DFT-PBE run on TiSiC₂ (space group P3m1, trigonal), biaxially strained by -1.2% in the (0001) plane finished: out-of-plane strain ε⊥ for the (0001) orientation = 1.289 %
DFT (LDA) run on BiSbTe₃, nanosheet, in-plane εxx = εyy = +3% finished: calculated VBM–CBM gap = 0.46 eV
PBE+D3(BJ) run on TaHfSe4 (space group P2/m) finished: density ρ = 8.342 g cm⁻³, mean distance to the closest neighbouring atom = 2.614 Å, unit-cell parameter a = 6.088 Å, b-axis length = 3.563 Å, c = 6.196 Å, angle between the a and c axes of the conventional cell = 90.10 deg
HSE06@PBE run on BiSeCl (space group Pnma, orthorhombic), +3.38% [010]/[001] shear strain finished: calculated VBM–CBM gap = 2.30 eV
HSE06@PBE run on MgSnO₃ (space group P4mm, tetragonal) finished: calculated VBM–CBM gap = 2.75 eV; vs measured: MgSnO3 (phase not stated): optical gap 3.38 eV (film, direct allowed, spray-deposited from 1:1 Mg:Sn solution, annealed at 500 C, Tauc plot)
DFT-PBE run on VSe₂, nanosheet finished: mean density of states in a window of roughly ±0.2 eV centred on EF = 0.871 states/eV per atom
DFT-PBE run on ZrW₂ (space group Fd3̄m, cubic), biaxially strained by +2.25% in the (001) plane finished: density ρ = 13.34 g cm⁻³, mean distance to the closest neighbouring atom = 2.844 Å, shortest W–neighbor distance in the first coordination shell = 2.704 Å, d_max from W to its first coordination shell = 2.765 Å, out-of-plane strain ε⊥ for the (001) orientation = -2.318 %; vs measured: unstrained ZrW2 (Cu2Mg type, Fd-3m): density 14.31 g/cm³
MS2 run on CrMnB₈ (space group P2/m, monoclinic) finished: mean density of states in a window of roughly ±0.2 eV centred on EF = 0.086 states/eV per atom, spin polarization ratio near the Fermi energy = 1.22 %, maximum spin magnetic moment on a single atom = 0.590 μB
DFT (LDA) run on orthorhombic PdSi finished: mean density of states in a window of roughly ±0.4 eV centred on EF = 0.265 states/eV per atom
LAK run on GeSb₂Te₄ (space group I4̄m2, tetragonal) (remark: doubtful: it includes the strain energy of another functional's geometry) finished: formation energy per atom = 0.15 eV per atom; vs measured: GeSb2Te4 (layered tetradymite-like, R-3m): formation enthalpy -79.14 kJ/mol (298 K, silver-saturated, extrapolated from 455-505 K, EMF of galvanic cells)
rev-vdW-DF2 run on Ge finished: B0 = 57 GPa; vs measured: bulk modulus 75 GPa (4-coordinated)
HSE06@PBE run on Tl₆NbAsSe₈ (space group P4̄3m, cubic), biaxially strained by -1% in the (001) plane finished: calculated VBM–CBM gap = 1.40 eV
DFT-PBE run on Al₂AsP (space group P4̄m2, tetragonal), -1.5% axial strain in the [110] direction finished: energy difference ΔE with respect to the unstrained lattice = 1.236 meV per atom, uniaxial stress σ (positive in tension) = -1.145 GPa
DFT-r2SCAN run on Fe₃Sn (space group Fm3̄m, cubic), in the ferromagnetic phase finished: magnetization M = 1.89 Bohr magnetons per atom; vs measured: Fe3Sn (P63/mmc): saturation moment per atom 1.7 μB (single crystal, 2 K, SQUID magnetometry)
DFT-r2SCAN run on SnSeTe, nanosheet finished: mean in-plane stiffness (2D Young's modulus) = 26.52 N/m
DFT-PBE run on BaSrHf₂O₆ (space group P4/mmm, tetragonal) finished: volume = 14.7 Å3/atom
DFT-PBE run on rock-salt HfN finished: mean density of states in a window of roughly ±0.2 eV centred on EF = 0.316 states/eV per atom, mean Fermi speed = 10.55 10⁵ m/s, elastic constant C12 = 109.0 GPa, elastic constant C44 = 117.1 GPa; vs measured: C12 119 GPa (295 K, neutron scattering), C44 150 GPa (rock salt)
PBE+D3(BJ) run on NbMoSe₂Te₂ (space group P3m1, trigonal) finished: mean density of states in a window of roughly ±0.2 eV centred on EF = 0.582 states/eV per atom, directionally averaged bare plasma frequency = 1.583 eV, ωp (basal plane) = 1.932 eV, free-carrier plasma energy in the c direction = 0.239 eV, ρ0λ averaged over transport directions = 35.98 10⁻¹⁶ Ω m², bulk resistivity × MFP, basal plane = 24.25 10⁻¹⁶ Ω m²
r2SCAN+rVV10 run on Sc₂Ge₂Te₅ (space group P3̄m1, trigonal), biaxially strained by -0.5% in the (112̄0) plane (remark: doubtful) finished: harmonic mean of the directional hole effective masses = 0.589 m_e
SevenNet-0 (machine-learned potential) run on Fe₃Co₃Mg₂C₂ (space group P4mm, tetragonal), +0.5% axial strain in the [110] direction finished: energy difference ΔE with respect to the unstrained lattice = 0.126 meV per atom, uniaxial stress σ (positive in tension) = 0.729 GPa
DFT-HSE06 run on In₃GaTe₂Se₂ (space group P3m1, trigonal), (0001) in-plane biaxial strain of +1.5%, no out-of-plane cell relaxation finished: calculated smallest direct gap = 0.656 eV
MACE-MPA-0 (machine-learned potential) run on Sn5OS4 (space group I4/mmm) finished: formation energy per atom = -0.47 eV per atom
DFT (LDA) run on V₃Mn₃Sn₂ (space group Amm2, orthorhombic), biaxially strained by +0.8% in the (001) plane (remark: doubtful) finished: mean density of states in a window of roughly ±0.2 eV centred on EF = 0.926 states/eV per atom, spin polarization ratio near the Fermi energy = 21.84 %, maximum spin magnetic moment on a single atom = 1.825 μB
PET-MAD-S 1.6 (machine-learned potential) run on Au₂Ag₃Pd₃ (space group P4mm, tetragonal) finished: elastic constant C44 = 52.08 GPa
PBE0@PBE run on MoSSe, nanosheet, in-plane εxx = εyy = -1% (remark: doubtful) finished: ionization potential (IP) = 5.72 eV
HSE03 run on cubic PrO₂, at a pressure of 8 GPa finished: magnetization M = 0.33 Bohr magnetons per atom
MACE-MPA-0 (machine-learned potential) run on GaGeSbSe₄ (space group I4̄m2, tetragonal) finished: volume = 24.5 Å3/atom
DFT (LDA) run on Cu₃Al₅ (space group Pm, monoclinic), biaxially strained by -3.6% in the (001) plane finished: mean density of states in a window of roughly ±0.2 eV centred on EF = 0.270 states/eV per atom
DFT-PBE run on MgSn₂O₃, nanosheet, +4% uniaxial strain along the shortest lattice vector finished: average electron effective mass = 0.89 m_e
DFT-PBE run on MgZnSe₂ (space group R3̄m, rhombohedral), -2% axial strain in the [0001] direction finished: calculated VBM–CBM gap = 0.28 eV
MACE-MPA-0 (machine-learned potential) run on TaVMoC₃ (space group P3m1, trigonal) finished: Voigt–Reuss–Hill shear modulus = 162.8 GPa, VRH Young's modulus = 420.5 GPa, elastic constant C11 = 541.9 GPa, elastic constant C12 = 220.3 GPa, elastic constant C13 = 240.5 GPa, elastic constant C33 = 544.2 GPa
DFT-PBEsol run on orthorhombic NiGe finished: unit-cell parameter a = 5.319 Å, b-axis length = 3.443 Å, c = 5.733 Å, density ρ = 8.308 g cm⁻³, mean distance to the closest neighbouring atom = 2.324 Å, shortest Ge–neighbor distance in the first coordination shell = 2.324 Å; vs measured: a = 5.4, b = 3.45, c = 5.85 Å (powder, X-ray diffraction, on the paper's own axes)